r²SCAN+rVV10 run on BaAc2GeSe2 (Pmma, No. 51) finished: bulk modulus = 52 GPa
r²SCAN+rVV10 run on AlRh2S4 (C2/m) finished: bulk modulus = 134 GPa
PBEsol run on LiZr3Pd2N (Fd-3m, No. 227) finished: bulk modulus = 153 GPa
r²SCAN+U+rVV10 run on KCu3O4 (Pm-3n) finished: bulk modulus = 150 GPa
r2SCAN run on AlGeTaO6 (Pbcn) finished: bulk modulus = 252 GPa
r2SCAN run on MgTiO3 (P21/c, No. 14) finished: bulk modulus = 177 GPa; vs experiment: MgTiO3 (R-3): bulk modulus = 161 GPa (single crystal, high-pressure single-crystal X-ray diffraction)
r2SCAN run on W3TcC4 (P-6m2, No. 187) finished: bulk modulus = 400 GPa
r2SCAN run on HfAl2 (Fd-3m) finished: bulk modulus = 128 GPa
r2SCAN run on Al3VN4 (P63/mmc) finished: bulk modulus = 293 GPa
r2SCAN run on NaCaHO (Pm, No. 6) finished: bulk modulus = 54 GPa
r²SCAN+rVV10 run on ScInSe2 (P63/mmc, No. 194) finished: bulk modulus = 48 GPa
r²SCAN+rVV10 run on TlAl3(BO3)4 (C2/c) finished: bulk modulus = 205 GPa
r²SCAN+rVV10 run on Sc5Tl2B8 (R-3m, No. 166) finished: bulk modulus = 140 GPa
r²SCAN+rVV10 run on MgAl2TeSeS2 (R3m) finished: bulk modulus = 35 GPa
r2SCAN run on Rb3Ti8O8N4 (P-3m1, No. 164) finished: bulk modulus = 137 GPa
r2SCAN run on PtSi (I4/mmm, No. 139) finished: bulk modulus = 134 GPa
r²SCAN+rVV10 run on LiCa2IBr2ClF (P1, No. 1) finished: bulk modulus = 15 GPa
r²SCAN+U run on KMnO(PO4) (Pna21) finished: bulk modulus = 100 GPa
r2SCAN run on Sc6Hf2N7 (P-3m1, No. 164) finished: bulk modulus = 205 GPa
r²SCAN+rVV10 run on Ge2WO2F6 (Pc, No. 7) finished: bulk modulus = 22 GPa
r2SCAN run on Fe2CoAu (P4/nmm) finished: bulk modulus = 170 GPa
r2SCAN run on AuTaNb2O8 (C2/c, No. 15) finished: bulk modulus = 50 GPa
r2SCAN run on SrAu5 (P6/mmm, No. 191) finished: bulk modulus = 104 GPa
r2SCAN run on Cu2HgSiS4 (Pmn21) finished: bulk modulus = 79 GPa